Computed values

lautite (CuAsS) | DFT-r2SCAN | shear elastic modulus 34 GPa | elastic modulus 90 GPa
orthorhombic La2ZnO4 (Pnma) | DFT-r2SCAN | high-frequency dielectric constant ε∞ (r2SCAN) 3.90
rhombohedral Ta3Nb3Sn2(10-10) slab (R32) | DFT-r2SCAN | workfunction 4.0 eV
tetragonal Ti4ZnBi2 (I4/mcm) | r²SCAN+rVV10 | total magnetic moment per atom 0.7 Bohr magnetons per atom
Lu6WO12 (R-3) | DFT-r2SCAN | optical permittivity ε_opt 4.39
tetragonal FeIn3(101) slab (P4_2/mnm) | DFT-r2SCAN | workfunction 4.3 eV
TaMo (Pm-3m) | DFT-r2SCAN | cell volume per atom 17 Å^3/atom
monoclinic GaCrO3 (C2/c) | r²SCAN+U | enthalpy of formation -2.2 eV per atom
normal spinel CoGa2O4, temperature: 300 | r²SCAN+U (remark: without scattering by spins) | largest principal value of the r2SCAN+U BTE lattice thermal conductivity tensor at 300 K 24.18 W/mK | average lattice thermal conductivity of the isotopically pure crystal at 300 K (BTE, r2SCAN+U) 24.32 W/mK | κph,a (300 K, r2SCAN+U BTE) 24.18 W/mK | b-axis κL at 300 K from the phonon BTE with r2SCAN+U 24.18 W/mK | κph ∥ c (300 K, BTE, r2SCAN with Hubbard U) 24.18 W/mK; vs measured: thermal conductivity = 13.4 W/(m K) (spinel, single crystal, 298 K)
monoclinic CsRb2LuTe3(11-1) slab (C2/m) | DFT-r2SCAN | surface energy σ 0.1 J m-2
rhombohedral PbSb2Te4 (R-3m), temperature: 600, bands: hse06, carriers: holes, doping: 19 | perturbation theory (r²SCAN) | ε∞ used in AMSET 31.4
hexagonal Ba3(BO3)As (P6_3/mmc) | strained cells' stresses (r²SCAN+rVV10) | longitudinal (P-wave) modulus fed into AMSET 92 GPa
chalcopyrite AgAlSe2 | DFT-HSE06 | computed smallest valence-to-conduction band separation at the same k-point 2.30 eV | ρ 4.90 g/cm3 | energy above the lowest-energy combination of other phases -75 meV per atom; vs measured: band gap = 2.55 eV, density = 5.07 g/cm³ (chalcopyrite, X-ray)
Cu2Al2Te3Se (C2) | DFT-HSE06 | computed E_gap 2.0 eV
orthorhombic Sr3Hf2O7 (Ccce) | r²SCAN+rVV10 | ρ 7.02 g/cm3 | energy above the lowest-energy combination of other phases 14 meV per atom | E_coh 6.85 eV per atom
cubic Na2WO4 | r²SCANh | total magnetic moment per atom 0.0 Bohr magnetons per atom